Cd2AsI (space group R3m, No. 160)
functional: PBE+D3(BJ)
compression modulus: 26 GPa

ordered Ge0.5Si0.5O2 (space group P2_1, No. 4), under biaxial strain of -1.5% in the (001) plane
functional: HSE06@PBE
calculated VBM–CBM gap: 6.1 eV

Cu2CoSnSe4 (space group C2, No. 5)
functional: TPSS
remark: doubtful: so small a gap may close between the k-points
calculated VBM–CBM gap: 0.0 eV

RuCo2NiSi8 (space group C2/m, No. 12), at a pressure of 12 GPa
functional: MS2
DOS within ~0.4 eV of EF: 0.308 states/eV per atom

CsRbSiBrI5 (space group Imm2, No. 44), under biaxial strain of +2.4% in the (001) plane
functional: GLLB-SC
effective mass of electrons: 0.39 m0

PtGe (space group P2_13, No. 198)
functional: BLYP
volume per atom: 18 A^3/atom
experimental value: PtGe (Pnma): volume = 16.08 Å³/atom (diffraction)

Ga5AlAs5Bi (space group P3m1)
functional: GFN1-xTB (tight binding)
Voigt–Reuss–Hill shear modulus: 24.26 GPa
Young's modulus E in the Hill approximation: 62.90 GPa
elastic constant C11: 86.89 GPa
elastic constant C12: 37.03 GPa
elastic constant C13: 27.12 GPa
elastic constant C33: 107.4 GPa

Mg4HfSiO8 (space group F-43m)
functional: SCAN
hole conductivity effective mass (directional harmonic mean): 2.669 m0

ZnPb4SSe4 (space group I4mm, No. 107)
functional: rev-vdW-DF2
mass density: 7.590 g/cc
avg. NN distance rNN: 2.771 Å
unit cell dimension a: 4.284 Å
cell parameter along the c axis: 29.62 Å
⟨dNN⟩ (Zn site, 2-fold coordination): 2.545 Å

Ag5As (space group R32, No. 155), under biaxial strain of -1.6% in the (0001) plane
functional: PBE+D3
remark: doubtful: it includes the strain energy of another functional's geometry
ΔE vs. the undeformed cell: 6.583 meV atom⁻¹

AlCoNi (space group P3m1, No. 156), at the lattice parameters of FeCoNi
functional: PBE
net magnetization: 0.4 μB per atom

VTe2, sheet
functional: WC
net magnetization: 0.2 μB per atom

CdMnTe2 (space group P-3m1, No. 164)
functional: r2SCAN
remark: doubtful: it includes the strain energy of another functional's geometry
enthalpy of formation: -0.4 eV atom⁻¹

rock-salt HfC (space group Fm-3m, No. 225), +2% uniaxial deformation along [001], cell otherwise fixed
functional: PBE
DOS within ~0.2 eV of EF: 0.143 states/eV per atom
ΔE vs. the undeformed cell: 7.429 meV atom⁻¹
uniaxial stress σ (positive in tension): 9.174 GPa

ScY (space group R-3m, No. 166), at the lattice parameters of CeY
functional: r2SCAN
DOS within ~0.2 eV of EF: 1.925 states/eV per atom
mean Fermi speed: 2.540 10⁵ m/s

Cu3Ni (space group Pm-3m, No. 221)
functional: PBEsol
remark: doubtful
Voigt–Reuss–Hill shear modulus: 59.91 GPa
Young's modulus E in the Hill approximation: 161.9 GPa
elastic constant C11: 219.1 GPa
elastic constant C12: 162.5 GPa
Hill-averaged Poisson ratio: 0.351
polycrystalline P-wave velocity: 5.282 km/s

NiPd2Zn (space group P4/mmm, No. 123)
functional: AM05
volume per atom: 13 A^3/atom

W2MoSi6 (space group C222, No. 21), uniaxial [001] strain of -1.5%
functional: optB88-vdW
remark: without LO-TO splitting
highest-frequency Γ mode without LO–TO splitting: 418 cm-1

PbSi5 (space group P3m1, No. 156)
functional: rSCAN
DOS within ~0.2 eV of EF: 0.121 states/eV per atom

AlBN2 (space group Pmm2, No. 25), at a pressure of 2 GPa
functional: r2SCAN+D3(BJ)
d_max from N to its first coordination shell: 1.738 Å
ΔV/V0: -5.304 %

ZB InP
functional: PBE0
calculated VBM–CBM gap: 2.0 eV
experimental value: band gap = 1.35 eV (300 K)

HgPSe3 (space group C2/m, No. 12), under biaxial strain of +1% in the (001) plane
functional: optB88-vdW
remark: doubtful: the gap is so narrow that the bands may be crossed or inverted
calculated VBM–CBM gap: 0.1 eV

HgTaO3 (space group Pm-3m, No. 221)
functional: WC
DOS within ~0.2 eV of EF: 0.306 states/eV per atom

bcc W
functional: LDA
DOS within ~0.2 eV of EF: 0.469 states/eV per atom
mean Fermi speed: 8.388 10⁵ m/s
Voigt–Reuss–Hill shear modulus: 158.1 GPa
Young's modulus E in the Hill approximation: 410.3 GPa
elastic constant C11: 562.6 GPa
elastic constant C12: 224.3 GPa
experimental value: shear modulus = 160.6 GPa (bcc), Young's modulus = 410 GPa (bcc, 293 K), C11 = 522.4 GPa (single crystal, 300 K), C12 = 198 GPa (cubic, single crystal, 293 K)

theta-Al2O3, uniaxial [001] strain of +2%
functional: mBJ
hole conductivity effective mass (directional harmonic mean): 3.917 m0

ordered VNiSn0.25Si0.75 (space group P-43m, No. 215)
functional: MACE-MPA-0 (machine-learned potential)
enthalpy of formation: -0.2 eV atom⁻¹

GeZnO2 (space group P3m1, No. 156)
functional: MACE-MPA-0 (machine-learned potential)
volume per atom: 15 A^3/atom

LiMn4O8 (space group R-3m)
functional: PBE
remark: doubtful
DOS within ~0.4 eV of EF: 0.289 states/eV per atom
DOS spin polarization near EF: -98.69 %

HfZrTi2O8 (space group Pm)
functional: PBE
volume per atom: 12 A^3/atom

SiWO4 (space group Cmmm)
functional: PBEsol
compression modulus: 306 GPa

elpasolite K2NaAlF6
functional: PBE
unit cell dimension a: 8.257 Å
mass density: 2.857 g/cc
avg. NN distance rNN: 2.102 Å
distance from fluorine to the closest atom in its first coordination shell: 1.839 Å
d_max from F to its first coordination shell: 1.839 Å
experimental value: a = 8.122 Å (cubic elpasolite), density = 2.99 g/cm³ (elpasolite, measured specific gravity)

B1 SrS, uniaxial [001] strain of +2%
functional: r2SCAN
remark: without LO-TO splitting
highest-frequency Γ mode without LO–TO splitting: 190 cm-1
experimental value: unstrained SrS (NaCl type, Fm-3m): zone-centre TO phonon = 194 cm⁻¹